Task: estimate the r²SCAN result for the (001) surface plane of orthorhombic AuBaGe2 (Cmcm, #63) (6.7 Å thin film).
Answer: theoretical band gap 0.0 eV

Q: What does LDA give for a chlorine-on-selenium substitution in tetragonal Pd3Se4 (I4_1/amd, #141) (1 of 16 replaced) (remark: doubtful: it includes the strain energy of another functional's geometry)?
A: The substitution energy is -0.1 eV.

Task: estimate the HSE06 result for the (0001) surface plane of trigonal Au3Sb2 (P-3m1, #164) (8.2 Å thin film).
Answer: theoretical band gap 0.0 eV

Task: estimate the WC result for a (0001) film of Sc4Co2Au (about 14 Å thick (on the ordered crystal's own axes), with Zr for the outermost Sc).
Answer: density of states within about 0.2 eV of the Fermi level 0.662 states/eV per atom

Task: estimate the r²SCAN result for a neutral interstitial argon atom in tetragonal CsCl2 (I4/mmm, #139) (30-atom simulation cell).
Answer: largest shift of a host atom 0.270 Å

Task: estimate the HSE06 result for monoclinic Al2InSb3 (Cc, #9).
Answer: theoretical smallest direct gap 1.583 eV

Task: estimate the optB88-vdW result for the (110) surface plane of cubic BiCuCa (F-43m, #216) (9.3 Å thin film).
Answer: theoretical band gap 0.0 eV

Q: What does r²SCAN give for a phosphorus-on-boron substitution in AlB2-type chromium diboride (6.25% P-doped)?
A: The lattice constant a is 3.027 Å, the lattice constant c is 3.117 Å, the mean distance from the doped site to its 3 nearest neighbours is 1.863 Å and the change in volume per atom is 5.172 %.

Task: estimate the r²SCAN result for Hf substituting for Zr in Zr4Nb2C3N3 (C2/m) (1 in 12).
Answer: substitution energy -0.1 eV

Q: What does LDA give for a neutral missing tellurium atom in a sheet of MoWSe2Te2 (36-atom simulation cell) (remark: doubtful)?
A: The electron affinity is 4.4 eV.

Q: What does r²SCAN give for a neutral missing tellurium atom (next to 6 Ge) in rhombohedral SnGe3SeTe3 (R3m, #160) (32-atom simulation cell)?
A: The mean outward shift of the defect site's first shell of neighbours is -0.208 Å and the largest shift of a host atom is 0.765 Å.

Q: What does LDA give for the (100) surface of USiSe (I4/mmm) (3.9 Å film)?
A: The net magnetic moment is 0.6 μB/atom.

Task: estimate the LDA result for triclinic FeGe3 (P-1, #2) (remark: doubtful: it includes the strain energy of another functional's geometry).
Answer: formation energy -0.1 eV/atom

Q: What does LDA give for C substituting for O in alpha-cristobalite SiO2 (P41212) (6.25% C)?
A: The net spin moment of the cell is 2 μB and the largest spin moment on one atom is 1.667 μB.

As measured, PtCo (P4/mmm) has an ordered moment of 1.7 μB (for Co, on a powder).
Q: What does TASK give for fct PtCo?
A: The density of states within about 0.4 eV of the Fermi level is 0.892 states/eV per atom, the spin polarisation near the Fermi level is -71.86 % and the largest spin moment on one atom is 2.242 μB.

Q: What does BEEF-vdW give for the (10-11) surface plane of rhombohedral Ni (nickel) (R-3m, #166) (10.5 Å thin film)?
A: The density of states within about 0.2 eV of the Fermi level is 1.782 states/eV per atom, the spin polarisation near the Fermi level is -82.47 % and the largest spin moment on one atom is 0.691 μB.